First-principles data

Formula  Space group  System  Functional  Remark  Result  measured
ordered Al0.5In0.5GaS3  R3  +2.4% (0001) biaxial strain  PBEsol  -  effective mass of electrons 0.09 mₑ  -
cubic K<sub>2</sub>VPO<sub>6</sub>  Fm-3m, No. 225  at 9 GPa  PBE  -  calculated direct gap E<sub>g</sub>,dir 0.623 eV  -
Cs2SnGeBr3Cl3  Pmmm  +3% biaxial strain in the (001) plane, other dimensions held  PBEsol  doubtful: the gap is so narrow that the bands may be inverted  hole effective mass (harmonic mean over directions) 0.062 mₑ  -
rhombohedral ordered In<sub>0.5</sub>Al<sub>1.5</sub>O<sub>3</sub>  R3, No. 146  under biaxial strain of +2% in the (0001) plane, other dimensions fixed  PBEsol  -  mean nearest-neighbour distance 1.926 Å; minimum distance from In to its nearest neighbors 2.094 Å; d<sub>max</sub> from In to its first coordination shell 2.302 Å  -
tetragonal YTaO<sub>4</sub>  P-4m2, No. 115  -  PET-OMat-S (machine-learned potential)  -  lowest zone-centre optic mode frequency (negative when imaginary) -160.5 cm-1  -
cubic AgNbO<sub>3</sub>  Pm-3m, No. 221  -  PBE+SOC  -  calculated direct gap E<sub>g</sub>,dir 1.470 eV  AgNbO3 (Pbcm): band gap = 2.8 eV (polycrystal, UV-vis absorption)
trigonal PtSi<sub>2</sub>C<sub>2</sub>Sn  P3m1, No. 156  -  PBE  doubtful: it includes the strain energy of another functional's geometry  formation energy per atom 0.0 eV/atom  -
SrMg2CO  P3m1  -2.4% biaxial strain in the (10-10) plane, other dimensions held  SevenNet-0 (machine-learned potential)  -  ΔE vs. the undeformed cell 8.869 meV atom⁻¹; ⟨σ<sub>∥</sub>⟩ (tension positive) -3.990 GPa  -
3R-CaGe<sub>2</sub>  -  -  PBEsol  -  ρλ figure of merit for basal-plane transport 61.88 10⁻¹⁶ Ω m²; c-axis resistivity scaling figure of merit (ρ<sub>0λ</sub>) 40.16 10⁻¹⁶ Ω m²  -
rhombohedral InGaZnO<sub>4</sub>  R3m, No. 160  -  AM05  doubtful  hole effective mass (harmonic mean over directions) 1.047 mₑ  -
tetragonal BaFe<sub>2</sub>As<sub>2</sub>  -  under biaxial strain of -1.5% in the (001) plane, other dimensions fixed  revPBE  doubtful  D(E) averaged from about 0.2 eV below to about 0.2 eV above E<sub>F</sub> 0.693 states/eV per atom  -
HfTi2SiO8  C2/m  -2% biaxial strain in the (001) plane  PBE  -  hole effective mass (harmonic mean over directions) 3.871 mₑ; ΔE vs. the undeformed cell 9.775 meV atom⁻¹; ⟨σ<sub>∥</sub>⟩ (tension positive) -7.302 GPa  -
Pb4FeRuTa2O12  I4/mmm  -2% uniaxial strain along [100]  PBEsol  -  atomic volume 13 Å^3/atom  -
tetragonal ordered W<sub>0.5</sub>Mo<sub>0.5</sub>Si<sub>2</sub>  P4/mmm, No. 123  uniaxial strain ∥ [110]: +2%  PBEsol  -  D(E) averaged from about 0.2 eV below to about 0.2 eV above E<sub>F</sub> 0.085 states/eV per atom; ΔE vs. the undeformed cell 7.258 meV atom⁻¹; axial stress under uniaxial loading (tensile positive) 8.622 GPa  -
orthorhombic MgCdSSe  Pmm2, No. 25  -2% biaxial strain parallel to (001)  GW (G₀W₀@PBE)  -  calculated energy gap 2.8 eV  -
hexagonal Nb<sub>4</sub>C<sub>3</sub>Hf  P6<sub>3</sub>/mmc, No. 194  -3% biaxial strain parallel to (0001)  PET-OMAD-S (machine-learned potential)  -  atomic volume 13 Å^3/atom  -
orthorhombic MoReS<sub>2</sub>Te<sub>2</sub>  Imm2, No. 44  -1.5% biaxial strain parallel to (001)  PBE  -  D(E) averaged from about 0.4 eV below to about 0.4 eV above E<sub>F</sub> 0.384 states/eV per atom; ΔE vs. the undeformed cell 3.007 meV atom⁻¹; ⟨σ<sub>∥</sub>⟩ (tension positive) -1.437 GPa  -
TiCu3O4  P2/m  at 4.5 GPa  HSE06  -  highest spin magnetic moment among all atomic sites 0.725 Bohr magnetons  -
Fe3CoB4  Imm2  -  PBEsol  -  formation energy per atom -0.4 eV/atom  -
BaTi2SnO6  P4/mmm  -  LDA  doubtful  effective mass of electrons 0.61 mₑ  -
trigonal NiPtAl<sub>3</sub>  P3m1, No. 156  -  LDA  doubtful: it includes the strain energy of another functional's geometry  formation energy per atom -0.8 eV/atom  -
monoclinic Cu<sub>2</sub>GaAlO<sub>4</sub>  C2/m, No. 12  -  GW (G₀W₀@PBEsol)  -  calculated direct gap E<sub>g</sub>,dir 2.493 eV  -
pyrite-type PtAs<sub>2</sub>  -  -  MACE-MPA-0 (machine-learned potential)  without LO-TO splitting  ω<sub>max</sub>(Γ) 273 cm-1  -
trigonal Na<sub>2</sub>BaMgP<sub>2</sub>O<sub>8</sub>  P-3, No. 147  under biaxial strain of -2.25% in the (0001) plane, other dimensions fixed  PBE  without LO-TO splitting  ω<sub>max</sub>(Γ) 1086 cm-1  -
orthorhombic ordered W<sub>0.25</sub>Mo<sub>0.75</sub>Te<sub>2</sub>  Pmm2, No. 25  uniaxially strained by +2% along [001], zero transverse strain  rev-vdW-DF2  doubtful  ΔE vs. the undeformed cell 3.712 meV atom⁻¹  -
rhombohedral FeCo<sub>3</sub>Si<sub>4</sub>  R3, No. 146  -  SevenNet-l3i5 (machine-learned potential)  -  formation energy per atom -0.6 eV/atom  -
cubic Mo<sub>2</sub>Co  Fm-3m, No. 225  -  r2SCAN  doubtful: it includes the strain energy of another functional's geometry  formation energy per atom 0.8 eV/atom  -
monoclinic HfTiSi<sub>4</sub>N<sub>8</sub>  Pm, No. 6  -  r2SCAN+rVV10  -  hole effective mass (harmonic mean over directions) 1.294 mₑ  -
InI  Cmcm  -  PET-OMAD-S (machine-learned potential)  -  atomic volume 34 Å^3/atom  volume = 37.35 Å³/atom (diffraction)
trigonal Sr<sub>3</sub>MgNb<sub>2</sub>O<sub>9</sub>  P-3m1, No. 164  uniaxial strain ∥ [11-20]: +0.5%  RPBE  doubtful: it includes the strain energy of another functional's geometry  ΔE vs. the undeformed cell -1.069 meV atom⁻¹  -
trigonal ordered NbS<sub>1.5</sub>Se<sub>0.5</sub>  P3m1, No. 156  P3m1-ordered, unlike-pair fraction 20%  PBE+D3(BJ)  -  unit-cell parameter a 3.332 Å; lattice parameter c 12.08 Å; crystallographic density D<sub>x</sub> 5.160 g/cm^3; mean nearest-neighbour distance 2.486 Å  -
AlSb  -  sheet  LDA+SOC  -  D(E) averaged from about 0.2 eV below to about 0.2 eV above E<sub>F</sub> 0.491 states/eV per atom  -